DFT results

Formula & Symmetry & Case & Theory & Remark & Result & measured \\
\hline
Gd2 O2 Se1 & P-3m1 & [0001] axis strained uniaxially by +0.75% & PBE+U & - & largest local magnetic moment (spin contribution) 6.842 μB & - \\
24R-ZnS & R3m & [0001] axis strained uniaxially by +2% & Stillinger-Weber (force field) & - & mean atomic volume 20 Å^3/atom & unstrained ZnS (10-layer polytype, P63mc): volume = 19.76 Å³/atom (diffraction) \\
Co6GeSi5 & Pmm2 & - & AM05 & - & D(E) averaged from about 0.4 eV below to about 0.4 eV above EF 0.763 states/eV per atom; electron spin polarization in an energy window around EF -3.98 %; largest local magnetic moment (spin contribution) 0.282 μB & - \\
ordered SnS0.5Se0.5 & R-3m & -0.5% (11-20) biaxial strain & PET-OMat-S (machine-learned potential) & - & strain-induced change in total energy 0.312 meV atom⁻¹; average in-plane normal stress (+ tensile, − compressive) -0.401 GPa & - \\
Al1 Ga3 N3 Sb1 & P3m1 & - & DFT (PBEsol) & without LO-TO splitting & highest phonon wavenumber at q = 0 (without LO–TO splitting) 711 1/cm & - \\
ordered W0.5Mo0.5Te2 & P3m1 & - & MACE-MPA-0 (machine-learned potential) & doubtful: it includes the strain energy of another functional's geometry & formation energy per atom -0.2 eV atom⁻¹ & - \\
Ga1 Se2 Tl1 & I222 & ε = +3% along [010], all other strain components zero & HSE06@PBE & - & calculated E_gap 1.1 eV & unstrained Ga1 Se2 Tl1 (C2/c): band gap = 1.93 eV (indirect) \\
ordered Na0.5Li0.5Ta0.5Nb0.5O3 & C2 & +2% (100) biaxial strain, out-of-plane dimension fixed & DFT (PBEsol) & - & calculated minimum direct band gap 3.849 eV & - \\
Ca2ZrHfO6 & P4/mmm & - & DFT (PBEsol) & doubtful: it includes the strain energy of another functional's geometry & formation energy per atom -3.3 eV atom⁻¹ & - \\
Bi1 In1 S1 Te2 & - & 2D sheet & rSCAN & - & formation energy per atom -0.3 eV atom⁻¹ & - \\
ordered Zn0.5Hg0.5Br2 & - & 2D sheet, in-plane strain: +3.6%, biaxial & DFT (PBEsol) & - & electron affinity 4.8 eV & - \\
H2 Hf1 O6 W1 & R-3 & - & DFT (PBEsol) & - & density 8.514 g/cm³; average nearest-neighbor distance 1.558 Å; lattice parameter along the a axis 4.654 Å; length of lattice vector c 14.36 Å; mean bond length between the Hf site and its 6 nearest neighbours 2.082 Å & - \\
TaW7 & C2/m & -0.75% biaxial strain in the (001) plane & EAM (force field) & - & mean atomic volume 16 Å^3/atom & - \\
Al1 Fe3 O6 & R3 & [0001] axis strained uniaxially by -1.6% & DFT (PBE) & doubtful & electron effective mass m* 3.98 m0 & - \\
K2GeF6 & P-3m1 & +0.5% uniaxial strain along [0001] & DFT (r2SCAN) & - & strain-induced change in total energy -0.045 meV atom⁻¹; uniaxial stress σ (positive in tension) 0.253 GPa & - \\
Mo1 Ru1 & P4/mmm & - & DFT (PBE) & - & mean atomic volume 15 Å^3/atom & - \\